[PET-MAD-S 1.6 (machine-learned potential)] w-BN, -1.2% uniaxial strain along [11-20]: V/N = 5.8 Å³/atom [experiment: unstrained BN (F-43m): volume 5.91 Å³/atom (diffraction)]
[r2SCAN+SOC] ReRh2 (Cmcm), +2% biaxial strain in the (010) plane: D(E) averaged from about 0.2 eV below to about 0.2 eV above E_F = 0.651 states/eV per atom, ΔE vs. the undeformed cell = 21.68 meV/atom, direction-averaged in-plane stress σ_ip (positive for tension) = 11.97 GPa
[vdW-DF] Mg₂SrN₂ (P-3m1), +2% biaxial strain in the (0001) plane, other dimensions held: ΔE vs. the undeformed cell = 7.651 meV/atom, direction-averaged in-plane stress σ_ip (positive for tension) = 3.841 GPa
[DFT-r2SCAN] WCaO₄ (I4₁/amd): bulk elastic modulus = 81 GPa [experiment: WCaO4 (tetragonal, I41/a): bulk modulus 77.28 GPa (295 K, Hill average of measured adiabatic single-crystal elastic constants)]
[GFN1-xTB (tight binding)] spinel GeSi₂N₄, at 5 GPa: V/N = 9.3 Å³/atom
[r2SCAN+rVV10] ZnSnTe₂ (R3m): V/N = 32.8 Å³/atom
[DFT-HSE06] Nb₅Hf (Cmmm), at 7.5 GPa: V/N = 17.8 Å³/atom
[optB88-vdW] InZnAgBa (R3m): D(E) averaged from about 0.2 eV below to about 0.2 eV above E_F = 0.766 states/eV per atom, ⟨v_F⟩ = 3.928 10⁵ m/s